DFT results

CuAl3 in Pm-3m was studied in r2SCAN+D4, where its density of states within about 0.2 eV of the Fermi level equals 0.342 states/eV per atom, its mean Fermi velocity equals 12.48 10⁵ m/s and its energy relative to the C2/m structure equals 17.93 meV/atom.

Ag5CuSn2 in Pmm2 (uniaxial strain ε = +0.5% along [010]) was studied in PBE, where its volume equals 18.7 Å³ per atom.

Within HSE06@PBE, SnBr2 (tin dibromide) in P42/mnm is found to have a computed smallest direct gap of 2.374 eV. As measured, SnBr2 (Pnma) has a band gap of 3.5 eV (single crystal, 300 K, optical absorption).

24R-carborundum was studied in mBJ, where its computed band gap equals 2.68 eV. Experiment gives SiC (R3m) a band gap of 2.73 eV (24R, 8 K, exciton energy gap).

Within PBEsol, ZrTaPd2Si4 in Pm is found to have a volume of 15.6 Å³ per atom.

Within PET-OMat-S (machine-learned potential), Ti2CN in P3m1 (uniaxial [0001] strain of +2.4%, laterally clamped) is found to have an energy relative to the unstrained cell of 8.094 meV/atom and a uniaxial stress, positive in tension of 10.89 GPa.

Within PBE+D3(BJ), LaLuAl2O6 in Pmma (Pmma ordering, 33% unlike pairs) (remark: doubtful: it includes the strain energy of another functional's geometry) is found to have a formation energy of -3.41 eV per atom.

Within PBEsol, HfSi5C6 in P3m1 is found to have a hole mass (harmonic mean over directions) of 0.775 m_e.

Within GFN1-xTB (tight binding), GeSi2N4 in Pm (+0.8% (001) biaxial strain) is found to have a volume of 11.9 Å³ per atom.

layered alpha-lithium aluminium oxide (-0.5% (0001) biaxial strain) was studied in PBEsol, where its volume equals 8.0 Å³ per atom. In experiments on unstrained LiAlO2 (P41212), the volume is 10.43 Å³/atom (345 K, diffraction).

Within PBE, In3GaN4 in P3m1 (-1.6% uniaxial strain along [0001]) is found to have a volume of 14.9 Å³ per atom.

Within PBE, NaMo2O4 in Fd-3m (remark: not the ground state) is found to have a magnetic moment of 0.41 μB per atom.

Within PET-OMAD-S+D3(BJ) (machine-learned potential), Li3P in P6/mmm is found to have a shear modulus (Hill average) of 16.21 GPa, a Young's modulus (Hill average) of 41.65 GPa, an elastic constant C11 of 89.62 GPa, an elastic constant C12 of 12.86 GPa, an elastic constant C13 of -2.63 GPa and an elastic constant C33 of 96.30 GPa.

Within PBE, NiFe in R-3m is found to have a density of states within about 0.2 eV of the Fermi level of 0.904 states/eV per atom, a spin polarisation near the Fermi level of -60.86 %, a largest spin moment on one atom of 2.571 μB and an energy relative to the C2/m structure of 10.98 meV/atom. Measurements on Fe0.5Ni0.5 (alloy, Fm-3m) find an ordered moment of 2.6 μB (for Fe, neutron diffraction and magnetometry).

TeSe in P1 (P1 order with 67% unlike pairs) was studied in PBEsol, where its energy relative to the C2 order with 100% unlike pairs equals 5.253 meV/atom.

Li6MgCl8 Suzuki phase was studied in PET-MAD-S 1.6 (machine-learned potential) (remark: without LO-TO splitting), where its highest zone-center phonon equals 400 cm⁻¹.

InSc3O6 in R3 was studied in SevenNet-l3i5+D3(BJ) (machine-learned potential) (remark: without LO-TO splitting), where its highest zone-center phonon equals 620 cm⁻¹.

NbPBr in P-6m2 (-1.5% (0001) biaxial strain) was studied in PBE+D3(BJ), where its volume equals 18.9 Å³ per atom.

Within PET-OMAD-S (machine-learned potential), ScAuSTe in Pmm2 is found to have a bulk modulus of 48 GPa.

Ba2CuWSe6 in I4/m was studied in PBEsol, where its density equals 6.605 g/cm³, its mean distance to the nearest neighbour equals 2.633 Å, its lattice constant a equals 6.583 Å, its lattice constant c equals 11.55 Å and its mean distance from the W site to its 6 nearest neighbours equals 2.523 Å.

ordered Cd0.5Zn0.5Se0.5Te0.5 in P3m1 (+1% (0001) biaxial strain) was studied in Stillinger-Weber (force field), where its energy relative to the unstrained cell equals 1.662 meV/atom and its mean in-plane stress, positive in tension equals 0.947 GPa.

chalcopyrite silver aluminium diselenide (P = 3 GPa) was studied in PBE, where its lowest optical phonon at the zone centre (negative if imaginary) equals 15.58 cm⁻¹.

Within PBEsol, hcp zirconium is found to have a volume of 22.5 Å³ per atom. In the lab, it shows a volume of 23.28 Å³/atom (diffraction).

Within PBEsol, SiO2 (silicon(IV) oxide) in Cc is found to have a volume of 15.5 Å³ per atom. Experiment gives SiO2 (Cc) a volume of 14.65 Å³/atom (diffraction).